Simulation summary

Formula; Space group; Case; Theory; Remark; Result; experiment
La7Ti8Sb8AsO48; P1; (001) surface; r²SCAN; may be polar; surface energy 1.34 J m-2; -
ThOTe; P4/nmm; -; HSE06; -; calculated E_gap 1.42 eV; optical gap = 1.45 eV (at an unstated temperature, by optical absorption, on a single crystal)
AsSeCl; P2_1/c; -; r2SCAN+rVV10; -; "shear modulus 7 GPa; Young's modulus E 18 GPa"; -
RhIr2S4; C2/m; -; r2SCAN+rVV10; -; total magnetic moment per atom 0.00 μB/atom; -
Hg26O28; C2; -; HSE06; -; "calculated smallest direct band-gap energy Eg,dir 2.55 eV; calculated fundamental gap including spin–orbit effects 2.61 eV; D_calc 9.44 g/cc; formation energy with respect to competing phases 38 meV/atom"; -
(100) Be3Zn2Si5N10 surface; Pc; -; r²SCAN; may be polar; surface energy 2.90 J m-2; -
Ba2XeO6; P-3m1; -; r2SCAN+rVV10; -; "shear modulus 38 GPa; Young's modulus E 99 GPa"; -
LiB6C; Cmce; -; r²SCAN; -; formation energy from the elements -0.26 eV per atom; -
potassium zinc fluoride (KZnF3); P6_3/mmc; -; r²SCAN; -; calculated E_gap 4.99 eV; -
zirconium nitride (Zr3N4); P2_1/m; -; PBEsol; -; "D_calc 6.31 g/cc; formation energy with respect to competing phases 61 meV/atom; density of states at the Fermi level 0.21 per eV per atom"; Zr3N4 (phase not stated): density = 5.9 g/cm³
Ba3CaBe4C2N8; P4/nbm; -; HSE06; -; "calculated smallest direct band-gap energy Eg,dir 3.11 eV; calculated fundamental gap including spin–orbit effects 3.11 eV"; -
nickel aluminum vanadium oxide (NiAl3V4O16); P-1; -; r2SCAN+U; -; bulk elastic modulus 113 GPa; -
La5Si4; P6/mmm; compare: mixture; LDA; -; "LDA equilibrium volume 25.19 Å^3/atom; E_form calculated within the LDA -0.689 eV per atom; maximum local magnetic moment (LDA) 0.00 Bohr magnetons"; La5Si4 (P41212): volume = 27.78 Å³/atom (diffraction)
(111) intermetallic Pd2AuTl surface; P4/mmm; -; r²SCAN; -; work function 4.63 eV; -
mercury cadmium zinc sulfide (Hg2CdZnS4); P-4m2; -; r²SCAN; -; cell volume per atom 24.1 Å^3/atom; -
silver zinc indium telluride (AgZnInTe3); Cm; v_{Te}⁰ center, Te-rich; r2SCAN+rVV10; -; defect formation energy 1.78 eV; -
Ti2Si2PSe; P2_1/m; -; r²SCAN; -; total magnetic moment per atom 0.00 μB/atom; -
potassium zinc tin arsenide (K2Zn7Sn2As8); P4_2/nmc; -; r2SCAN+rVV10; -; total magnetic moment per atom 0.00 μB/atom; -
Mn3Os4Si; Im-3m; -; r²SCAN; -; cell volume per atom 13.2 Å^3/atom; -
titanium gallium oxide (Ti2Ga2O); P6_3/mmc; -; r²SCAN; -; "D_calc 5.97 g/cc; cohesive energy per atom 4.84 eV per atom; density of states at the Fermi level 0.526 per eV per atom"; -
Sr3P2O; P4/mbm; -; r2SCAN+rVV10; -; "shear modulus 40 GPa; Young's modulus E 99 GPa"; -
cesium iridium oxide (CsIr3O6); Cmcm; -; r²SCAN; -; "D_calc 7.63 g/cc; formation energy with respect to competing phases 72 meV/atom; cohesive energy per atom 4.87 eV per atom; density of states at the Fermi level 0.81 per eV per atom"; -
Li2H4TeO6; C2/m; -; r2SCAN+D4; -; total magnetic moment per atom 0.00 μB/atom; -
protactinium uranium tantalum carbide (Pa2UTa3C6); P6_3/mcm; v_{C}⁰ center; r²SCAN; -; change in net magnetic moment per vacancy 1.21 Bohr magnetons; -